{"compound": "CdPd3", "space_group": "Pm-3m", "method": "PET-OMAD-S (machine-learned potential)", "bulk modulus B0 [GPa]": 157}
{"compound": "Zr5CrN6", "space_group": "C2/m", "method": "SevenNet-0 (machine-learned potential)", "remark": "not the ground state", "bulk modulus B0 [GPa]": 245}
{"compound": "Au2Ni2In2BiSb", "space_group": "Pm", "method": "PET-OMat-S (machine-learned potential)", "bulk modulus B0 [GPa]": 84}
{"compound": "alpha-O", "system": "initial space group C2/m", "measured": "bulk modulus = 3.6 GPa (at 8 K, from the isothermal compressibility)", "method": "optB86b-vdW", "bulk modulus B0 [GPa]": 6}
{"compound": "In2CaO4", "space_group": "Fd-3m", "method": "HSE", "bulk modulus B0 [GPa]": 139}
{"compound": "AlIr6Cd5", "space_group": "Immm", "method": "r²SCAN", "bulk modulus B0 [GPa]": 180}
{"compound": "ScSeCl", "space_group": "Pmmn", "system": "on the lattice of ScSCl", "method": "r2SCAN+D3(BJ)", "bulk modulus B0 [GPa]": 49}
{"compound": "BiInRbH", "space_group": "P3m1", "method": "rev-vdW-DF2", "bulk modulus B0 [GPa]": 19}